{"formula": "tetragonal Br1 Cs1 K2 O1", "sg": "P4/mmm", "xc": "DFT-PBEsol", "density ρ [g/cc]": 3.254, "average nearest-neighbor distance [angstrom]": 2.878, "lattice constant a [angstrom]": 5.213}
{"formula": "M'-type yttrium orthotantalate", "case": "under biaxial strain of +2% in the (100) plane, other dimensions fixed", "xc": "CAM-B3LYP", "calculated min. direct gap [eV]": 9.234, "experiment": "unstrained YTaO4 (C2/c): band gap 5.0 eV (transmittance)"}
{"formula": "tetragonal In2 Rh3 Ti1", "sg": "P4/mmm", "xc": "MACE-MPA-0 (machine-learned potential)", "lowest optical phonon frequency at Γ (imaginary shown as negative) [cm-1]": 71.89}
{"formula": "monoclinic Cu3 In1 S2", "sg": "C2/m", "xc": "DFT-HSE06", "mean In-site bond distance (CN = 20) [angstrom]": 3.662}